Computed values

wolframite InTaO4 (P2/c)
functional: HSE06 hybrid DFT
calculated smallest direct band-gap energy E_g,dir: 5.55 eV

SnI4 (P21/c, #14)
functional: r²SCAN+rVV10
calculated smallest direct band-gap energy E_g,dir: 2.11 eV
observed: SnI4 (Pa-3): optical gap 2.6 eV (film, UV-vis absorption)